Computed values

formula	space group	functional	formation enthalpy [eV per atom]	measured
α-MnAs	P63/mmc	GGA-PBE	-0.25	formation enthalpy = -56.91 kJ/mol (powder)